SrHg (Pm-3m) | SCAN | V/N 30 Å³/atom; vs experimental value: volume = 30.93 Å³/atom (diffraction)
ZnTeO4 (P2/c), at 4 GPa | r2SCAN+D3(BJ)-ATM | V/N 11 Å³/atom
MoCuAl4 (P4/mmm) | LDA | V/N 16 Å³/atom
SrTiN2 (R-3m) | MS2 | V/N 13 Å³/atom